We ran MACE-MPA-0 (machine-learned potential) on monoclinic Ti2Ta2Co4Al5Ni3 (space group Cm) and found that its B_0 is 148 GPa.
When GaTaO4 (space group Pbcn) is calculated with DFT (PBEsol), the B_0 is 240 GPa.
When Na5HCl4 (space group R-3m) is calculated with DFT (PBEsol), the B_0 is 24 GPa.
We ran MACE-MPA-0+D3(BJ) (machine-learned potential) on Cs2Au4AsP (space group Amm2) and found that its B_0 is 24 GPa.
When orthorhombic InGa2Sb3 (space group Cmc2_1) is calculated with DFT (PBEsol), the B_0 is 48 GPa.
We ran SevenNet-l3i5 (machine-learned potential) on ScHfZn2 (space group P4/mmm) and found that its B_0 is 96 GPa.
We ran MACE-MPA-0 (machine-learned potential) on rhombohedral Mg5ZnS5Se (space group R3) and found that its B_0 is 54 GPa.
We ran DFT (PBEsol) on monoclinic Ba2H2Br3Cl (space group Pm) and found that its B_0 is 29 GPa.
We ran PET-OMat-S (machine-learned potential) on tetragonal YNi2Al2 (space group I4/mmm) and found that its B_0 is 106 GPa.
We ran MACE-MPA-0 (machine-learned potential) on tetragonal Pt4Ag (space group I4/m) and found that its B_0 is 198 GPa.
We ran MACE-MPA-0 (machine-learned potential) on tetragonal Y4Sb3Bi (space group I4/mmm) and found that its B_0 is 57 GPa.
We ran SevenNet-0 (machine-learned potential) on cubic ordered ScZr0.75Ti0.25Co2 (space group Pm-3m) and found that its B_0 is 142 GPa.
We ran rVV10 on triclinic HgTeCl (space group P-1) and found that its B_0 is 24 GPa.
We ran PET-OMAD-S (machine-learned potential) on tetragonal Cu4Ge (space group P4/nbm) (remark: doubtful: it relaxed to a cell whose proportions differ from the given one's by over 8%) and found that its B_0 is 127 GPa.
When WPt3Cu2 (space group P4/mmm) is calculated with DFT (PBEsol), the B_0 is 246 GPa.
We ran HSE06 hybrid DFT on orthorhombic ordered Ba0.75Ca0.25S (space group Cmmm) and found that its B_0 is 47 GPa.
When Y2Ag2Ga3 (space group C2/m) is calculated with PET-MAD-S 1.6 (machine-learned potential), the B_0 is 79 GPa.
When orthorhombic MoB (molybdenum monoboride) (space group Pnma) is calculated with HSE06 hybrid DFT, the B_0 is 338 GPa. As measured, MoB (I41/amd) has a bulk modulus of 311 GPa (powder, angle-dispersive X-ray diffraction in a diamond anvil cell).
When GaAlSTeSe (space group P1) is calculated with PET-OMAD-S (machine-learned potential), the B_0 is 27 GPa.
When trigonal Ca2PbI6 (space group P-31m) is calculated with MACE-MPA-0+D3(BJ) (machine-learned potential), the B_0 is 12 GPa.
We ran DFT (PBEsol) on orthorhombic Ti3SiO (space group Cmcm) and found that its B_0 is 186 GPa.
When tetragonal Zr2Ge (space group I4/mmm) is calculated with DFT (PBEsol), the B_0 is 129 GPa.
We ran MACE-MPA-0 (machine-learned potential) on monoclinic NaMn3O6 (space group C2/m) and found that its B_0 is 75 GPa.
We ran PET-OMat-S (machine-learned potential) on triclinic Ta8Ag3Au (space group P1) and found that its B_0 is 151 GPa.